{"formula": "In5PAs4", "sg": "I-4m2", "xc": "PBEsol", "volume [Å³/atom]": 27.6}
{"formula": "MgAl2", "sg": "Fd-3m", "xc": "PBE", "density of states within about 0.2 eV of the Fermi level [states/eV per atom]": 0.348}
{"formula": "Ge2SbAlS5", "case": "sheet, -0.8% biaxial strain in its plane", "xc": "PBE", "calculated smallest direct gap [eV]": 0.927}
{"formula": "GeSiN2O", "sg": "P2_1", "case": "-1.5% biaxial strain parallel to (100)", "xc": "PBEsol", "mean electron effective mass [m_e]": 0.52}
{"formula": "InCuO", "sg": "Cmme", "xc": "BLYP", "volume [Å³/atom]": 20.4}
{"formula": "Nb3Rh", "sg": "Pm-3n", "xc": "PET-MAD-S 1.6 (machine-learned potential)", "volume [Å³/atom]": 17.0, "experimental value": "volume 16.73 Å³/atom (diffraction)"}
{"formula": "L12 PtPd3", "sg": "Pm-3m", "case": "in the MnPd3 lattice", "xc": "PET-OMat-S (machine-learned potential)", "bulk modulus [GPa]": 195}
{"formula": "Sr3NbHf2O9", "sg": "P4/mmm", "xc": "SevenNet-l3i5 (machine-learned potential)", "bulk modulus [GPa]": 166}
{"formula": "TiNbAlC", "sg": "P-3m1", "case": "-0.75% biaxial strain parallel to (0001)", "xc": "PET-MAD-S 1.6 (machine-learned potential)", "energy relative to the unstrained cell [meV/atom]": 1.628, "mean in-plane stress, positive in tension [GPa]": -2.494}
{"formula": "YTaO4", "sg": "P2_1", "xc": "HSE06", "calculated smallest direct gap [eV]": 4.909, "experimental value": "YTaO4 (C2/c): band gap 5.0 eV (transmittance)"}
{"formula": "Li2CdSnGa2", "sg": "R3m", "xc": "MACE-MPA-0 (machine-learned potential)", "shear modulus (Hill average) [GPa]": 17.18, "Young's modulus (Hill average) [GPa]": 44.33, "elastic constant C11 [GPa]": 59.76, "elastic constant C12 [GPa]": 22.88, "elastic constant C13 [GPa]": 22.48, "elastic constant C33 [GPa]": 62.01}
{"formula": "Ba2HfZrO6", "sg": "P4/mmm", "xc": "PBEsol", "lowest optical phonon at the zone centre (negative if imaginary) [cm⁻¹]": 84.85}
{"formula": "MnFeCoNi", "sg": "Amm2", "case": "on the lattice of MnFeCoPd", "xc": "PBE", "mean distance to the nearest neighbour [Å]": 2.568, "mean distance from the Ni site to its 14 nearest neighbours [Å]": 2.760}
{"formula": "GaAl2Sb3", "sg": "P3m1", "xc": "LDA", "bulk modulus [GPa]": 56}
{"formula": "GaBP2", "sg": "P3m1", "case": "+1% biaxial strain parallel to (0001)", "xc": "PW91", "volume [Å³/atom]": 16.6}
{"formula": "Cd2Sn3O8", "sg": "C2/m", "xc": "MACE-MPA-0 (machine-learned potential)", "bulk modulus [GPa]": 105}